Relaxed structures from a DFT study of interstitial Ag in HfO2 (Pca21)

They can include metastable forms and reference structures, such as a clean host or a free molecule. Learned potentials proposed many of the starting structures, and made any amorphous part.

A periodic cell (AgHf32O64, charge -5), relaxed in r2SCAN with forces of up to 0.17 eV/Å left:
97
Lattice="10.4923 0 0 5.2462 -10.0601 0 5.2462 0 -10.1175" pbc="T T T"
Hf 15.966 -8.837 -10.099
Hf 16.019 -3.807 -10.102
Hf 13.316 -1.158 -10.115
Hf 10.769 -8.911 -10.016
Hf 8.02 -1.032 -10.011
Ag 13.453 -8.228 -9.504
O 11.848 -5.235 -8.966
O 9.612 -0.178 -9.014
O 17.138 -5.219 -8.929
O 14.461 -4.859 -8.904
O 9.234 -4.805 -8.911
O 19.797 -9.867 -8.838
O 12.04 -0.151 -8.839
O 6.548 -0.427 -8.623
O 8.506 -7.145 -8.302
O 11.189 -2.893 -8.327
O 8.542 -2.233 -8.252
O 13.789 -2.204 -8.283
O 11.046 -7.934 -8.166
O 16.395 -7.929 -8.228
O 5.878 -2.934 -8.203
Hf 10.298 -6.137 -7.676
Hf 12.929 -3.942 -7.653
Hf 18.22 -8.876 -7.597
Hf 15.307 -6.318 -7.598
Hf 7.628 -3.894 -7.613
Hf 10.343 -1.272 -7.547
Hf 5.011 -1.2 -7.517
Hf 12.646 -8.832 -7.188
O 13.409 -6.885 -7.141
O 14.233 -9.896 -6.366
O 6.417 -5.278 -6.399
O 11.636 -5.172 -6.382
O 9.054 -4.842 -6.408
O 8.974 -9.917 -6.303
O 14.346 -4.729 -6.307
O 11.661 -0.23 -6.34
O 6.28 -0.174 -6.128
O 9.799 -7.175 -5.904
O 12.36 -2.853 -5.853
O 7.166 -7.945 -5.812
O 7.149 -2.9 -5.759
O 4.522 -2.213 -5.717
O 9.74 -2.182 -5.726
O 15.158 -7.17 -5.572
O 12.312 -8.001 -5.3
Hf 8.009 -6.224 -5.185
Hf 15.896 -8.946 -5.098
Hf 13.336 -6.233 -5.092
Hf 5.408 -3.935 -5.059
Hf 10.659 -3.864 -5.067
Hf 13.271 -1.251 -5.061
Hf 7.974 -1.215 -4.984
Hf 10.457 -8.726 -4.785
O 6.652 -5.351 -3.862
O 11.915 -5.197 -3.881
O 9.209 -4.824 -3.938
O 9.26 -10.041 -3.785
O 14.506 -9.895 -3.825
O 14.559 -4.916 -3.788
O 11.885 -0.259 -3.815
O 6.638 -0.223 -3.696
O 8.753 -7.482 -3.636
O 5.926 -8.007 -3.369
O 5.97 -2.893 -3.286
O 11.194 -2.869 -3.263
O 3.327 -2.258 -3.275
O 8.596 -2.172 -3.225
O 13.843 -7.208 -3.132
O 11.152 -7.924 -3.034
Hf 7.685 -8.916 -2.607
Hf 7.737 -3.983 -2.558
Hf 12.932 -8.894 -2.516
Hf 5.179 -6.358 -2.469
Hf 10.207 -6.106 -2.541
Hf 12.96 -3.918 -2.534
Hf 5.093 -1.235 -2.507
Hf 10.306 -1.186 -2.496
O 6.326 -5.02 -1.361
O 14.33 -9.853 -1.297
O 9.111 -9.792 -1.33
O 7.026 -7.509 -1.275
O 11.796 -5.243 -1.32
O 3.838 -4.857 -1.283
O 9.409 -4.392 -1.329
O 1.24 -0.16 -1.275
O 6.466 -0.227 -1.223
O 9.877 -7.076 -0.867
O 4.499 -2.179 -0.779
O 12.472 -7.925 -0.651
O 7.202 -2.855 -0.674
O 1.935 -2.816 -0.732
O 4.592 -7.195 -0.606
O 9.884 -2.012 -0.605
Hf 8.111 -5.866 -0.384
Hf 13.28 -6.184 -0.043
Hf 5.362 -3.808 -0.038

A periodic cell (AgHf32O64, charge -5, atomic moments summing to 1.5 μB), relaxed in r2SCAN with forces of up to 0.18 eV/Å left:
97
Lattice="10.4923 0 0 5.2462 -10.0601 0 5.2462 0 -10.1175" pbc="T T T"
Hf 10.762 -8.879 -10.067
Hf 15.997 -3.819 -10.096
Hf 8.026 -1.062 -10.033
Ag 13.524 -8.233 -9.399
O 9.63 -0.212 -9.062
O 11.856 -5.208 -8.957
O 19.807 -9.847 -8.866
O 17.143 -5.208 -8.929
O 14.461 -4.885 -8.879
O 9.238 -4.799 -8.901
O 12.049 -0.127 -8.863
O 6.558 -0.353 -8.662
O 11.076 -7.856 -8.302
O 8.502 -7.137 -8.298
O 11.189 -2.874 -8.321
O 8.527 -2.227 -8.259
O 13.795 -2.195 -8.294
O 16.373 -7.924 -8.242
O 5.889 -2.92 -8.214
Hf 10.299 -6.124 -7.666
Hf 18.226 -8.867 -7.609
Hf 7.633 -3.899 -7.603
Hf 12.93 -3.931 -7.638
Hf 5.024 -1.196 -7.551
Hf 15.302 -6.319 -7.548
Hf 10.329 -1.252 -7.541
Hf 12.542 -8.798 -7.127
O 13.373 -6.874 -7.087
O 14.259 -9.905 -6.378
O 6.404 -5.291 -6.406
O 11.632 -5.158 -6.372
O 9.05 -4.839 -6.392
O 11.691 -0.236 -6.355
O 9.025 -9.909 -6.34
O 14.346 -4.728 -6.293
O 6.375 -0.345 -6.119
O 9.828 -7.154 -5.88
O 7.178 -7.958 -5.815
O 12.364 -2.854 -5.835
O 7.172 -2.951 -5.734
O 4.521 -2.216 -5.741
O 9.747 -2.196 -5.735
O 15.175 -7.162 -5.559
Hf 8.016 -6.236 -5.171
Hf 15.887 -8.96 -5.113
O 12.487 -8.107 -5.123
Hf 5.411 -3.928 -5.063
Hf 10.656 -3.867 -5.058
Hf 13.286 -1.239 -5.082
Hf 13.343 -6.241 -5.049
Hf 7.994 -1.219 -5.009
Hf 10.548 -8.803 -4.905
O 6.653 -5.339 -3.859
O 11.911 -5.209 -3.866
O 9.222 -4.831 -3.908
O 9.254 -10.018 -3.827
O 14.505 -9.9 -3.833
O 14.559 -4.907 -3.783
O 11.879 -0.265 -3.829
O 6.63 -0.257 -3.695
O 8.682 -7.42 -3.586
O 16.4 -8.013 -3.37
O 5.956 -2.898 -3.28
O 3.318 -2.247 -3.286
O 11.191 -2.875 -3.246
O 8.604 -2.178 -3.215
O 13.853 -7.167 -3.082
O 11.114 -7.923 -3.036
Hf 7.685 -8.911 -2.639
Hf 12.907 -8.871 -2.572
Hf 7.719 -3.965 -2.568
Hf 5.18 -6.355 -2.468
Hf 10.187 -6.137 -2.538
Hf 12.957 -3.913 -2.534
Hf 5.078 -1.218 -2.537
Hf 10.302 -1.184 -2.503
O 9.092 -9.806 -1.349
O 14.321 -9.836 -1.321
O 11.764 -5.237 -1.319
O 6.333 -5.015 -1.34
O 3.828 -4.842 -1.274
O 9.345 -4.415 -1.279
O 1.252 -0.151 -1.272
O 6.983 -7.539 -1.248
O 6.462 -0.221 -1.241
O 9.814 -7.081 -0.817
O 4.487 -2.181 -0.798
O 12.453 -7.911 -0.67
O 1.93 -2.823 -0.724
O 7.19 -2.836 -0.684
O 4.565 -7.181 -0.619
O 9.885 -2.013 -0.613
Hf 8.068 -5.906 -0.371
Hf 10.735 -8.866 -0.012
Hf 13.271 -6.178 -0.047
Hf 5.361 -3.79 -0.029
Hf 8.073 -1.143 -0.018

A periodic cell (AgHf32O64, charge -4, atomic moments summing to 0.8 μB), relaxed in r2SCAN with forces of up to 0.19 eV/Å left:
97
Lattice="10.4923 0 0 5.2462 -10.0601 0 5.2462 0 -10.1175" pbc="T T T"
Hf 16.017 -8.808 -10.099
Hf 10.829 -8.868 -10.018
Hf 8.004 -1.058 -10.019
Ag 13.56 -8.325 -9.403
O 9.621 -0.174 -9.072
O 19.805 -9.872 -8.888
O 11.877 -5.236 -8.924
O 17.135 -5.216 -8.946
O 14.446 -4.883 -8.91
O 9.259 -4.802 -8.887
O 12.051 -0.137 -8.856
O 6.527 -0.419 -8.652
O 8.507 -7.128 -8.27
O 5.868 -2.961 -8.269
O 11.198 -2.878 -8.345
O 13.792 -2.212 -8.318
O 11.034 -7.87 -8.231
O 16.437 -7.937 -8.203
O 8.534 -2.225 -8.25
Hf 18.253 -8.877 -7.598
Hf 15.279 -6.367 -7.578
Hf 10.29 -6.131 -7.612
Hf 7.624 -3.907 -7.613
Hf 12.93 -3.916 -7.602
Hf 5.012 -1.225 -7.569
Hf 10.34 -1.24 -7.571
Hf 12.556 -8.803 -7.15
O 13.348 -6.873 -7.078
O 14.283 -9.902 -6.406
O 6.425 -5.293 -6.39
O 9.046 -4.837 -6.373
O 11.714 -0.242 -6.359
O 9.064 -9.915 -6.345
O 11.631 -5.144 -6.347
O 14.358 -4.739 -6.309
O 6.391 -0.352 -6.139
O 7.231 -7.979 -5.761
O 9.836 -7.151 -5.784
O 12.369 -2.85 -5.82
O 7.165 -2.938 -5.741
O 4.512 -2.22 -5.742
O 9.758 -2.185 -5.748
O 15.189 -7.169 -5.583
Hf 15.908 -8.956 -5.124
O 12.531 -8.136 -5.12
Hf 8.011 -6.218 -5.139
Hf 5.404 -3.935 -5.08
Hf 10.645 -3.849 -5.055
Hf 8.004 -1.193 -5.062
Hf 13.288 -1.217 -5.082
Hf 10.609 -8.868 -4.957
Hf 13.366 -6.253 -5.048
O 14.512 -9.896 -3.855
O 9.238 -4.825 -3.871
O 9.224 -9.934 -3.827
O 6.681 -5.267 -3.818
O 11.924 -5.232 -3.845
O 14.562 -4.893 -3.785
O 11.876 -0.255 -3.824
O 6.621 -0.268 -3.71
O 16.401 -7.996 -3.379
O 8.616 -7.245 -3.407
O 5.924 -2.858 -3.274
O 3.306 -2.205 -3.278
O 11.18 -2.881 -3.243
O 8.579 -2.152 -3.247
O 11.127 -7.939 -3.082
O 13.864 -7.169 -3.075
Hf 7.681 -8.879 -2.627
Hf 12.931 -8.888 -2.59
Hf 10.324 -6.173 -2.616
Hf 7.646 -3.8 -2.612
Hf 12.97 -3.88 -2.526
Hf 5.045 -1.153 -2.512
Hf 10.323 -1.155 -2.522
Hf 5.188 -6.367 -2.425
O 9.133 -4.689 -1.386
O 14.301 -9.884 -1.349
O 9.072 -9.798 -1.349
O 6.967 -7.48 -1.257
O 11.724 -5.214 -1.328
O 6.408 -5.027 -1.336
O 3.836 -4.844 -1.27
O 1.219 -0.159 -1.282
O 6.448 -0.191 -1.242
O 9.818 -7.079 -0.896
O 4.478 -2.188 -0.797
O 12.468 -7.883 -0.693
O 1.9 -2.84 -0.724
O 7.164 -2.804 -0.743
O 9.819 -2.131 -0.7
O 4.578 -7.177 -0.592
Hf 8.039 -5.971 -0.202
Hf 13.293 -6.177 -0.02
Hf 5.367 -3.791 -0.039
Hf 10.705 -3.846 -0.019
Hf 8.061 -1.124 -0.03

A periodic cell (AgHf32O64, charge -4, atomic moments summing to 2.3 μB), relaxed in r2SCAN with forces of up to 0.19 eV/Å left:
97
Lattice="10.4923 0 0 5.2462 -10.0601 0 5.2462 0 -10.1175" pbc="T T T"
Hf 10.768 -8.874 -10.061
Hf 15.972 -3.833 -10.113
Hf 8.021 -1.092 -10.043
Ag 13.548 -8.277 -9.411
O 9.607 -0.186 -9.064
O 19.807 -9.857 -8.876
O 11.864 -5.22 -8.949
O 17.136 -5.21 -8.927
O 14.455 -4.911 -8.881
O 9.246 -4.804 -8.887
O 12.042 -0.132 -8.869
O 6.565 -0.352 -8.68
O 11.067 -7.859 -8.287
O 8.503 -7.139 -8.285
O 11.195 -2.874 -8.33
O 8.532 -2.233 -8.269
O 13.799 -2.206 -8.306
O 16.385 -7.924 -8.243
O 5.885 -2.929 -8.242
Hf 18.23 -8.874 -7.606
Hf 10.293 -6.133 -7.638
Hf 7.633 -3.903 -7.604
Hf 12.931 -3.929 -7.62
Hf 5.03 -1.202 -7.567
Hf 10.331 -1.245 -7.558
Hf 15.326 -6.319 -7.538
Hf 12.56 -8.777 -7.137
O 13.379 -6.862 -7.082
O 14.272 -9.9 -6.391
O 6.404 -5.29 -6.396
O 11.629 -5.152 -6.36
O 9.043 -4.842 -6.37
O 11.701 -0.238 -6.363
O 9.043 -9.908 -6.348
O 14.353 -4.721 -6.29
O 6.387 -0.338 -6.143
O 7.194 -7.965 -5.799
O 9.832 -7.156 -5.832
O 12.365 -2.858 -5.821
O 7.167 -2.942 -5.739
O 4.524 -2.206 -5.745
O 9.749 -2.193 -5.746
O 15.187 -7.157 -5.56
Hf 15.892 -8.96 -5.119
O 12.513 -8.119 -5.116
Hf 8.014 -6.238 -5.149
Hf 5.405 -3.92 -5.066
Hf 10.648 -3.862 -5.052
Hf 13.287 -1.23 -5.088
Hf 13.352 -6.241 -5.047
Hf 7.999 -1.204 -5.038
Hf 10.581 -8.842 -4.937
O 11.909 -5.226 -3.851
O 9.225 -4.835 -3.865
O 9.236 -9.98 -3.828
O 14.503 -9.9 -3.842
O 6.665 -5.304 -3.836
O 14.558 -4.899 -3.779
O 11.872 -0.265 -3.832
O 6.621 -0.263 -3.712
O 8.645 -7.346 -3.5
O 16.396 -8.008 -3.372
O 5.95 -2.88 -3.274
O 3.316 -2.233 -3.285
O 11.185 -2.882 -3.239
O 8.59 -2.169 -3.228
O 11.117 -7.935 -3.054
O 13.854 -7.165 -3.078
Hf 7.676 -8.905 -2.639
Hf 12.92 -8.879 -2.586
Hf 10.252 -6.168 -2.559
Hf 7.685 -3.884 -2.59
Hf 5.174 -6.357 -2.457
Hf 12.962 -3.905 -2.536
Hf 5.062 -1.192 -2.534
Hf 10.313 -1.172 -2.513
O 9.082 -9.805 -1.343
O 14.323 -9.849 -1.329
O 11.745 -5.229 -1.316
O 6.366 -5.019 -1.34
O 3.83 -4.842 -1.267
O 9.258 -4.511 -1.289
O 1.244 -0.154 -1.277
O 6.463 -0.213 -1.252
O 6.973 -7.524 -1.247
O 9.818 -7.079 -0.831
O 4.484 -2.182 -0.798
O 12.459 -7.903 -0.684
O 1.92 -2.838 -0.723
O 7.176 -2.82 -0.711
O 4.565 -7.177 -0.611
O 9.864 -2.057 -0.649
Hf 8.035 -5.931 -0.308
Hf 10.757 -8.862 -0.017
Hf 13.277 -6.179 -0.033
Hf 5.362 -3.792 -0.026
Hf 8.072 -1.142 -0.024

A periodic cell (AgHf32O64, charge -4, atomic moments summing to 0.7 μB), relaxed in r2SCAN with forces of up to 0.19 eV/Å left:
97
Lattice="10.4923 0 0 5.2462 -10.0601 0 5.2462 0 -10.1175" pbc="T T T"
Hf 13.244 -6.28 -10.103
Hf 10.87 -3.765 -10.073
Hf 7.947 -1.2 -10.095
Hf 13.34 -1.155 -9.906
Hf 16.28 -3.662 -9.841
O 15.5 -1.697 -9.68
O 9.339 -4.828 -8.972
O 14.518 -9.866 -8.856
O 11.863 -5.343 -8.851
O 14.682 -4.999 -8.93
O 11.842 -0.211 -8.863
O 19.68 -9.692 -8.803
O 17.233 -5.277 -8.832
O 6.698 -0.115 -8.831
O 11.227 -7.902 -8.348
O 16.487 -7.915 -8.344
O 13.869 -7.265 -8.298
O 8.578 -7.166 -8.291
O 11.153 -2.876 -8.213
O 8.516 -2.065 -8.202
O 13.675 -1.946 -7.915
O 5.87 -3.083 -7.772
Hf 10.34 -6.223 -7.661
Hf 12.983 -3.85 -7.695
Hf 12.961 -8.899 -7.563
Hf 18.193 -8.884 -7.565
Hf 15.641 -6.249 -7.607
Hf 7.792 -3.859 -7.596
Hf 5.073 -1.173 -7.608
Hf 10.317 -1.138 -7.578
O 6.571 -5.314 -6.374
O 11.778 -5.258 -6.394
O 9.173 -4.882 -6.416
O 14.375 -4.875 -6.436
O 14.373 -9.854 -6.298
O 9.127 -9.841 -6.286
O 6.49 -0.228 -6.321
O 11.719 -0.2 -6.34
O 7.176 -7.908 -5.806
O 12.435 -7.916 -5.788
O 9.851 -7.24 -5.839
O 15.077 -7.232 -5.785
O 12.478 -2.934 -5.759
O 9.834 -2.192 -5.842
O 7.32 -2.974 -5.66
O 4.609 -2.135 -5.726
Hf 5.446 -3.882 -5.253
Hf 10.706 -3.888 -5.177
Hf 8.111 -6.254 -5.125
Hf 13.327 -6.222 -5.126
Hf 8.112 -1.195 -5.057
Hf 13.366 -1.227 -5.072
Hf 10.688 -8.937 -5.005
Hf 15.954 -8.943 -4.976
O 6.635 -5.339 -3.892
O 9.311 -4.871 -3.923
O 14.538 -4.876 -3.926
O 12.106 -0.104 -3.886
O 11.905 -5.278 -3.848
O 6.802 -0.183 -3.812
O 9.444 -9.994 -3.741
O 14.676 -10.001 -3.736
O 5.868 -2.93 -3.481
O 8.656 -7.354 -3.432
O 11.172 -2.869 -3.449
O 8.593 -2.224 -3.355
O 11.24 -7.893 -3.26
O 13.845 -7.278 -3.336
O 3.336 -2.236 -3.26
O 5.979 -7.896 -3.234
Hf 7.587 -3.865 -2.79
Hf 5.042 -6.204 -2.59
Hf 12.88 -3.892 -2.638
Hf 7.751 -8.934 -2.549
Hf 12.971 -8.936 -2.507
Hf 10.302 -6.22 -2.545
Hf 5.126 -1.376 -2.379
Hf 10.297 -1.491 -2.301
O 8.64 -5.381 -1.661
O 3.627 -4.977 -1.433
O 11.569 -10.058 -1.339
O 6.252 -5.12 -1.325
O 11.564 -5.143 -1.25
O 6.651 -2.402 -1.254
O 1.146 -0.132 -1.335
O 14.272 -10.052 -1.232
O 9.003 -9.969 -1.236
O 12.121 -2.602 -1.133
O 4.525 -7.279 -0.771
O 9.784 -7.282 -0.765
O 7.143 -7.909 -0.743
O 12.427 -7.863 -0.735
O 4.291 -2.318 -0.638
Ag 8.614 -3.486 -0.49
Hf 5.402 -8.943 -0.018
Hf 10.625 -8.894 -0.013
Hf 13.291 -6.205 -0.03

A periodic cell (AgHf32O64, charge -5), relaxed in r2SCAN with forces of up to 0.39 eV/Å left:
97
Lattice="10.4923 0 0 5.2462 -10.0601 0 5.2462 0 -10.1175" pbc="T T T"
Hf 10.638 -8.872 -10.074
Hf 15.908 -8.847 -10.077
Hf 8.042 -1.152 -10.099
Hf 13.275 -1.094 -10.068
O 17.028 -5.292 -8.885
O 11.819 -5.235 -8.911
O 9.228 -4.847 -8.944
O 14.426 -4.836 -8.944
O 14.477 -9.806 -8.797
O 19.713 -9.803 -8.8
O 6.618 -0.201 -8.824
O 11.871 -0.166 -8.836
O 11.17 -7.886 -8.299
O 16.421 -7.872 -8.316
O 8.526 -7.194 -8.285
O 13.756 -7.202 -8.34
O 11.12 -2.911 -8.27
O 13.742 -2.132 -8.313
O 8.514 -2.088 -8.213
O 5.789 -2.933 -8.149
Hf 7.656 -3.836 -7.783
Hf 12.908 -3.859 -7.706
Hf 10.276 -6.192 -7.639
Hf 15.498 -6.208 -7.64
Hf 4.992 -1.153 -7.566
Hf 10.247 -1.191 -7.58
Hf 12.917 -8.906 -7.51
Hf 18.14 -8.899 -7.475
O 6.481 -5.296 -6.399
O 11.71 -5.256 -6.365
O 9.07 -4.843 -6.449
O 14.298 -4.846 -6.441
O 11.497 -0.063 -6.385
O 14.162 -9.968 -6.252
O 6.302 -0.131 -6.33
O 8.941 -9.937 -6.241
O 7.263 -2.888 -5.99
O 12.448 -2.848 -5.99
O 14.959 -7.329 -5.934
O 4.527 -2.178 -5.858
O 12.37 -7.862 -5.767
O 9.771 -7.238 -5.839
O 9.794 -2.206 -5.771
O 7.136 -7.853 -5.741
Hf 5.55 -3.803 -5.295
Hf 10.747 -3.86 -5.162
Hf 8.079 -6.167 -5.11
Hf 13.313 -6.192 -5.064
Hf 10.629 -8.906 -5.012
Hf 15.849 -8.92 -5.024
Hf 8.031 -1.344 -4.855
Hf 13.293 -1.477 -4.795
O 14.968 -5.351 -4.178
O 9.493 -4.944 -3.963
O 12.055 -10.021 -3.862
O 6.868 -5.092 -3.834
O 12.03 -5.111 -3.769
O 6.497 -2.371 -3.761
O 12.01 -0.071 -3.845
O 9.351 -10.04 -3.728
O 14.617 -9.97 -3.739
O 11.568 -2.531 -3.726
O 8.597 -7.251 -3.289
O 13.825 -7.251 -3.269
O 5.975 -7.868 -3.241
O 11.187 -7.838 -3.231
O 8.847 -2.318 -3.123
Ag 4.467 -3.459 -3.018
Hf 10.326 -6.165 -2.552
Hf 7.714 -8.903 -2.52
Hf 13.008 -8.883 -2.522
Hf 5.116 -6.24 -2.501
Hf 7.488 -3.742 -2.461
Hf 10.464 -1.312 -2.378
Hf 5.016 -1.138 -2.284
Hf 12.545 -3.627 -2.241
O 2.847 -1.683 -2.033
O 9.022 -4.817 -1.381
O 3.712 -4.96 -1.308
O 6.525 -0.188 -1.262
O 14.339 -9.844 -1.233
O 9.179 -9.664 -1.196
O 6.504 -5.316 -1.246
O 11.657 -5.284 -1.232
O 1.184 -0.085 -1.202
O 7.136 -7.872 -0.727
O 12.383 -7.905 -0.719
O 4.494 -7.235 -0.694
O 9.788 -7.138 -0.685
O 7.211 -2.852 -0.598
O 9.831 -1.99 -0.463
O 4.692 -1.917 -0.303
Hf 8.028 -6.191 -0.051
Hf 5.371 -3.831 -0.091
O 2.053 -3.096 -0.093
Hf 13.215 -6.216 -0.003
Hf 10.598 -3.808 -0.023

A periodic cell (AgHf32O64, charge -5, atomic moments summing to 1.5 μB), relaxed in r2SCAN:
97
Lattice="10.4923 0 0 5.2462 -10.0601 0 5.2462 0 -10.1175" pbc="T T T"
Hf 10.667 -8.876 -10.071
Hf 15.92 -8.863 -10.087
Hf 18.466 -6.237 -10.094
Hf 15.824 -3.831 -10.104
Hf 13.306 -1.111 -10.109
O 19.738 -9.854 -8.871
O 17.062 -5.262 -8.87
O 11.846 -5.224 -8.876
O 14.45 -4.852 -8.907
O 9.244 -4.842 -8.935
O 11.897 -0.176 -8.861
O 14.499 -9.818 -8.819
O 6.65 -0.191 -8.826
O 11.175 -7.896 -8.274
O 16.441 -7.857 -8.335
O 8.547 -7.195 -8.264
O 13.767 -7.216 -8.334
O 11.135 -2.891 -8.267
O 8.526 -2.102 -8.263
O 13.776 -2.145 -8.338
O 5.811 -2.915 -8.182
Hf 7.672 -3.835 -7.758
Hf 10.296 -6.187 -7.617
Hf 15.512 -6.212 -7.62
Hf 12.909 -3.829 -7.643
Hf 10.263 -1.181 -7.58
Hf 12.945 -8.91 -7.521
Hf 18.169 -8.914 -7.495
Hf 5.001 -1.139 -7.541
O 9.166 -9.722 -6.377
O 6.476 -5.295 -6.381
O 9.073 -4.819 -6.431
O 14.294 -4.85 -6.417
O 11.542 -0.05 -6.42
O 14.22 -9.945 -6.281
O 11.708 -5.258 -6.344
O 6.412 -0.224 -6.288
O 7.24 -2.893 -6.008
O 14.967 -7.324 -5.932
O 12.415 -2.872 -5.907
O 12.389 -7.885 -5.761
O 9.809 -7.151 -5.77
O 4.462 -2.168 -5.837
O 9.765 -2.187 -5.767
O 7.159 -7.864 -5.738
Hf 5.519 -3.795 -5.263
Hf 10.704 -3.859 -5.155
Hf 10.626 -8.902 -5.06
Hf 15.872 -8.918 -5.077
Hf 8.072 -6.16 -5.091
Hf 13.306 -6.19 -5.041
Hf 7.957 -1.319 -4.917
Hf 13.318 -1.678 -4.468
O 14.974 -5.373 -4.165
O 9.438 -4.886 -3.907
O 9.264 -9.925 -3.773
O 14.545 -9.903 -3.78
O 6.854 -5.107 -3.817
O 6.485 -2.409 -3.814
O 11.895 -0.14 -3.813
O 6.712 -0.002 -3.818
O 11.986 -5.164 -3.745
O 11.377 -2.617 -3.586
O 5.969 -7.892 -3.259
O 8.567 -7.214 -3.255
O 11.165 -7.844 -3.221
O 13.812 -7.238 -3.238
O 8.771 -2.226 -3.117
Ag 4.564 -3.521 -2.899
Hf 7.709 -8.919 -2.552
Hf 12.952 -8.866 -2.533
Hf 5.126 -6.268 -2.485
Hf 10.303 -6.172 -2.548
Hf 7.519 -3.746 -2.47
Hf 10.371 -1.127 -2.506
Hf 5.031 -1.094 -2.384
Hf 12.561 -3.69 -2.241
O 2.862 -1.663 -2.218
O 14.354 -9.82 -1.279
O 3.677 -4.988 -1.301
O 9.033 -4.804 -1.34
O 6.54 -0.194 -1.26
O 9.18 -9.675 -1.222
O 6.512 -5.339 -1.221
O 11.63 -5.303 -1.197
O 1.193 -0.112 -1.215
O 7.151 -7.888 -0.726
O 12.394 -7.911 -0.717
O 4.512 -7.235 -0.662
O 9.788 -7.15 -0.68
O 7.217 -2.866 -0.596
O 9.844 -2.045 -0.615
O 4.67 -1.939 -0.379
O 1.996 -3.018 -0.219
Hf 5.402 -3.83 -0.077
Hf 8.036 -6.2 -0.033
Hf 2.815 -1.141 -0.03

A periodic cell (AgHf32O64, charge -1), relaxed in r2SCAN with forces of up to 0.18 eV/Å left:
97
Lattice="10.4923 0 0 5.2462 -10.0601 0 5.2462 0 -10.1175" pbc="T T T"
Hf 16.002 -8.923 -10.104
Ag 13.173 -8.45 -10.103
Hf 18.535 -6.213 -10.102
Hf 15.928 -3.856 -10.114
Hf 10.573 -3.792 -10.066
Hf 8.023 -1.187 -10.077
Hf 13.293 -1.188 -10.096
Hf 10.588 -8.975 -9.971
O 14.646 -10.031 -8.868
O 17.128 -5.26 -8.865
O 14.487 -4.798 -8.868
O 11.946 -0.192 -8.857
O 19.743 -9.932 -8.796
O 11.841 -5.227 -8.833
O 9.244 -4.862 -8.836
O 6.556 -0.433 -8.751
O 16.409 -7.925 -8.291
O 8.533 -7.213 -8.297
O 5.912 -2.961 -8.256
O 11.204 -2.882 -8.274
O 8.583 -2.261 -8.329
O 13.801 -2.203 -8.258
O 11.032 -8.015 -8.083
O 13.757 -7.058 -8.065
Hf 18.196 -8.908 -7.566
Hf 10.303 -6.219 -7.568
Hf 15.53 -6.222 -7.58
Hf 7.669 -3.902 -7.576
Hf 12.857 -8.881 -7.547
Hf 12.94 -3.893 -7.541
Hf 5.062 -1.244 -7.527
Hf 10.325 -1.236 -7.549
O 11.705 -0.237 -6.353
O 9.064 -9.908 -6.309
O 14.288 -9.917 -6.347
O 6.454 -5.257 -6.307
O 11.7 -5.239 -6.306
O 9.079 -4.852 -6.319
O 14.341 -4.837 -6.285
O 6.423 -0.195 -6.261
O 7.169 -7.93 -5.8
O 9.791 -7.198 -5.814
O 15.047 -7.22 -5.768
O 7.164 -2.88 -5.774
O 12.399 -2.889 -5.76
O 12.413 -7.902 -5.669
O 4.542 -2.223 -5.73
O 9.777 -2.199 -5.74
Hf 15.868 -8.941 -5.142
Hf 8.055 -6.227 -5.08
Hf 13.298 -1.221 -5.057
Hf 10.644 -8.858 -5.03
Hf 13.349 -6.236 -4.998
Hf 5.421 -3.914 -5.019
Hf 10.667 -3.888 -5.028
Hf 8.01 -1.186 -5.047
O 9.28 -9.928 -3.828
O 14.522 -9.898 -3.808
O 6.724 -5.24 -3.764
O 11.932 -5.243 -3.779
O 9.297 -4.874 -3.791
O 11.883 -0.258 -3.842
O 6.656 -0.198 -3.773
O 14.589 -4.886 -3.748
O 16.401 -7.963 -3.456
O 8.759 -7.34 -3.484
O 5.971 -2.843 -3.267
O 11.242 -7.904 -3.195
O 13.885 -7.224 -3.168
O 11.195 -2.89 -3.216
O 3.33 -2.211 -3.246
O 8.578 -2.162 -3.226
Hf 7.656 -8.856 -2.727
Hf 12.975 -8.909 -2.533
Hf 10.323 -6.227 -2.524
Hf 12.981 -3.906 -2.513
Hf 7.679 -3.819 -2.525
Hf 5.071 -1.17 -2.543
Hf 10.338 -1.178 -2.525
Hf 5.269 -6.328 -2.403
O 7.128 -7.133 -1.625
O 9.091 -9.874 -1.339
O 11.701 -5.238 -1.263
O 9.098 -4.784 -1.295
O 6.469 -0.216 -1.264
O 1.187 -0.105 -1.298
O 14.32 -9.889 -1.249
O 6.371 -4.962 -1.23
O 3.814 -4.885 -1.231
O 4.512 -2.163 -0.752
O 12.452 -7.918 -0.694
O 9.799 -7.18 -0.679
O 1.916 -2.864 -0.711
O 7.169 -2.819 -0.677
O 9.82 -2.155 -0.686
O 4.633 -7.226 -0.592
Hf 7.963 -5.964 -0.02
